First-principles data

Formula; Symmetry; System; Method; Remark; Result; observed
scheelite-type ScVO4; I41/a, no. 88; -2.4% [110] uniaxial strain; r²SCAN; -; volume per atom 10.4 Å³/atom; unstrained ScVO4 (I41/amd): volume = 11.79 Å³/atom (296 K, diffraction)
Pb2Ca2SbBiSe; I4mm, no. 107; -; r²SCAN; -; volume per atom 34.2 Å³/atom; -
Ca3HfTiO7; I4mm, no. 107; under 12 GPa; HSE; -; theoretical smallest direct gap 3.832 eV; -
MgScTi4Ni6; I4/mmm, no. 139; -2.4% [110] uniaxial strain; r²SCAN; -; "DOS near EF (about ±0.4 eV) 0.930 states/eV per atom; strain energy 2.728 meV per atom; uniaxial stress σ (positive in tension) -2.749 GPa"; -
NiWO4; P2/c, no. 13; up-up-down-down magnetic structure; HSEsol; -; "maximum local spin moment 1.688 Bohr magnetons; relative energy E_rel (ferromagnetic start = 0) -2.734 meV per Ni atom"; NiWO4 (P2/c): ordered moment = 2.25 μB (for Ni, by neutron diffraction, on a single crystal)
NbZrB2; Amm2, no. 38; -; OFR2; -; "DOS near EF (about ±0.2 eV) 0.363 states/eV per atom; mean carrier speed at the Fermi energy 4.916 10⁵ m/s"; -
trirutile-type Li2TiF6; -; (100) biaxial strain, ε∥ = +2.4%, ε⊥ = 0; GW (G₀W₀@r²SCAN); -; theoretical smallest direct gap 8.794 eV; -
Ca2ZnO3; P-3m1, no. 164; -; HSE; -; volume per atom 12.4 Å³/atom; -
C14H4I6N4; P-1, no. 2; -; r²SCAN+D3(BJ); doubtful; mh* (harmonic average over directions) 2.796 mₑ; -
Zn3HgSe4; Fmm2, no. 42; ordered Amm2 structure; GGA-PBEsol; -; effective mass of electrons 0.05 mₑ; -
RhCo7; P-6m2, no. 187; -; GGA-PBEsol; -; formation enthalpy 0.03 eV/atom; -
Ga4BP5; R3m, no. 160; -; HSE; -; theoretical smallest direct gap 1.416 eV; -
YZrGe; I4/mmm; -; MS2; -; theoretical energy band gap 0.00 eV; -
CuAg3V4O12; Immm; -; PBEsol+DMFT; -; "maximum long-time d-shell magnetic moment in the paramagnetic phase 0.771 Bohr magnetons; maximum equal-time d-shell moment 1.525 Bohr magnetons; quasiparticle mass enhancement 2.383"; -
ZrPtS4; P2/m, no. 10; -0.5% [001] uniaxial strain; LDA; -; theoretical smallest direct gap 0.777 eV; -
Na2LiMnH6; P-3m1; -; GGA-PBEsol; -; "G_Hill 12.28 GPa; polycrystalline Young's modulus (Hill) 30.14 GPa; elastic stiffness coefficient c11 45.60 GPa; elastic stiffness coefficient c12 10.50 GPa; elastic stiffness coefficient c13 -2.70 GPa; elastic stiffness coefficient c33 64.89 GPa"; -
Nb3Ni2; P63/mmc; +1.12% shear strain between [11-20] and [0001]; GGA-PBEsol; -; theoretical energy band gap 0.00 eV; -
Sn2Sb2Te3S2; Cm, no. 8; ε_biax = -1.5% in the (100) plane; r²SCAN; doubtful: the cell's symmetry or starting geometry may have kept it from a lower structure; "strain energy 3.856 meV per atom; half-trace of the in-plane stress tensor (compression negative) -0.888 GPa"; -
Ta3Zr2CN4; P3m1, no. 156; -; HSE12s; -; volume per atom 11.3 Å³/atom; -
In3GaN2As2; Cm; -; HSE; -; theoretical energy band gap 0.00 eV; -
A15 Nb3Au; -; -; HSE; -; DOS near EF (about ±0.2 eV) 1.089 states/eV per atom; -
GeTe3; P21/m, no. 11; -; SOGGA; doubtful: it includes the strain energy of another functional's geometry; formation enthalpy 0.02 eV/atom; -
BaMgC2N4; R-3m; -; GGA-PBEsol; -; volume per atom 15.0 Å³/atom; -
Cd2Hg2SeTe3; P3m1, no. 156; -; AK13; -; mh* (harmonic average over directions) 0.192 mₑ; -